Calculated properties

Compound; Symmetry; Theory; Remark; V/N [Å³/atom]; experiment
In₄Sn₄Bi₃Sb; P4̄3m, cubic; r2SCAN; -; 33; -
K₄ThO₄; C2/m, monoclinic; HSE06; -; 21; -
LaCu₂P₂; P4/nmm, tetragonal; PBEsol; -; 16; -
Mo₇WCr; Fmm2, orthorhombic; PET-OMat-S (machine-learned potential); -; 15; -
ordered Fe₂Ga₀.₅Al₂.₅; P4/mmm, tetragonal; PBEsol; -; 12; -
BeZn₂Se₂Te; P3m1, trigonal; PBEsol; -; 22; -
TiW5PtAl; Pmm2; PBEsol; -; 15; -
Heusler TiRu₂Si; -; PBEsol; -; 13; -
SrGaN; P4/nmm, tetragonal; PBEsol; -; 18; -
La₂YSc; R3m, rhombohedral; SevenNet-0 (machine-learned potential); -; 33; -
NbPt₂Se₃Te₃; Cm, monoclinic; r²SCAN+rVV10; -; 25; -
Bi₂O₂S; Pnnm, orthorhombic; PET-OMat-S (machine-learned potential); -; 18; -
hcp Pd; P6₃/mmc, hexagonal; MEAM (force field); -; 15; Pd (Fm-3m): volume = 14.75 Å³/atom (diffraction)
Au3Sn; Cmcm; PET-OMat-S (machine-learned potential); doubtful: it relaxed to a cell whose proportions differ from the given one's by over 8%; 21; -
Fe₁₂CoNi₃; Pm3̄m, cubic; LDA; -; 11; -
Bi₃InSe₆; Cmc2₁, orthorhombic; r2SCAN; -; 29; -